We ran r²SCAN on CuPdAsSe₂ (space group Cmc2₁) and found that its total magnetic moment per atom is 0.00 μ_B/atom.
When strontium lanthanum platinum boride (SrLaPt₈B₂) (space group P6/mmm) is calculated with r²SCAN, the modulus of elasticity in shear is 68 GPa and the Young's modulus is 181 GPa.
When Cu2InAlSeS3 (space group P1) is calculated with HSE, the theoretical smallest direct gap is 1.88 eV and the theoretical fundamental gap including spin–orbit effects is 1.88 eV.
We ran G0W0 with spin-orbit coupling on ordered Cd₀.₈Zn₀.₂Te (space group I4̄) and found that its theoretical E_g is 1.63 eV. In the lab, Cd0.8Zn0.2Te (alloy, F-43m) shows a band gap of 1.57 eV (300 K, optical transmission cut-on).